Computed values

Al2Ir2NiZr3Mg (Amm2) / DFT-r2SCAN / DOS(EF) 0.57 per eV per atom
Pr2OSe2 (P21/c) / DFT-r2SCAN / minimum praseodymium–oxygen bond distance d_min 2.40 Å / minimum praseodymium–selenium bond distance d_min 2.96 Å
Zr6O (P-31m) / DFT-r2SCAN / principal EFG component Vzz at the Zr site -3.99 ×10²¹ V/m² / ηQ(Zr) 0.92 / modulus of the zirconium nuclear quadrupole coupling e²Qq/h 17.0 MHz / highest-frequency Zr NQR line 4.55 MHz / principal EFG component Vzz at the O site -0.28 ×10²¹ V/m² / ηQ(O) 0.00
Al2AuZr2 (P4/mbm) / DFT-r2SCAN / bare intraband plasma frequency ħω_p 2.46 eV / smallest principal value of unscreened ħω_p 1.66 eV / energy of the lowest plasmon mode 14.66 eV / solar absorptance at zero transmittance 48 % / T_lum (film thickness 10 nm) 20 % / spectral width of the indefinite-permittivity range 0.15 eV
lithium magnesium orthophosphate (LiMgPO4) (Pnma) / DFT-r2SCAN / mh* along b 1.9 mₑ / hole effective mass along the a axis 4.0 mₑ / hole mass parallel to the c-axis 7.2 mₑ
SnSb2Se5 (P1) / r2SCAN+rVV10 / second-order elastic constant C11 32.9 GPa / second-order elastic constant C12 3.9 GPa / second-order elastic constant C13 7.0 GPa / second-order elastic constant C22 16.5 GPa / second-order elastic constant C23 13.9 GPa / second-order elastic constant C33 29.8 GPa
ZnRb6Cl8 (R-3) / r2SCAN+rVV10 / minimum zinc–chlorine bond distance d_min 2.51 Å / minimum rubidium–chlorine bond distance d_min 3.20 Å
Ag6Sc2Y (C2/m) / DFT-r2SCAN / mean atomic volume 19.6 Å³/atom
MnRbF4 (P21/c) / r2SCAN+U / electron effective mass along b 5.8 mₑ / electron effective mass along c 7.5 mₑ / effective mass of electrons normal to the (100) plane 23 mₑ
PbSb2O6-type strontium metaantimonate (P-31m) / GW (G0W0@r2SCAN) / calculated Eg^dir 5.94 eV / Z(VBM) 0.78 / QP weight at the CBM 0.84 / calculated band gap including spin-orbit coupling 5.68 eV / calculated Eg^dir (with SOC) 5.95 eV; vs experiment: band gap 5.0 eV (powder, optical)
Ni2Mg3Ge3 (Cmcm) / DFT-r2SCAN / CIELAB lightness L* 76 / CIELAB a* 5 / CIE b* 3 / C* 6
RhMgSc4 (F-43m) / DFT-r2SCAN / average QTAIM atomic volume of Sc 16.9 Å^3 / average QTAIM atomic volume of Mg 25.0 Å^3 / average QTAIM atomic volume of Rh 36.2 Å^3
Zr3Co4As4 (Pm) / DFT-r2SCAN / mean net atomic charge of Zr from Bader analysis 1.58 e / mean net atomic charge of Co from Bader analysis -0.15 e / mean net atomic charge of As from Bader analysis -1.04 e
Nb2Ta4Ti5 (P-1) / DFT-r2SCAN / Js 0.037 T / P(EF) 3 %
Ga4Cu4Ti3 (Immm) / DFT-r2SCAN / mean atomic volume 14.2 Å³/atom
RhCo8Fe2 (C2/m) / DFT-r2SCAN / average QTAIM atomic volume of Fe 11.1 Å^3 / average QTAIM atomic volume of Co 11.1 Å^3 / average QTAIM atomic volume of Rh 14.5 Å^3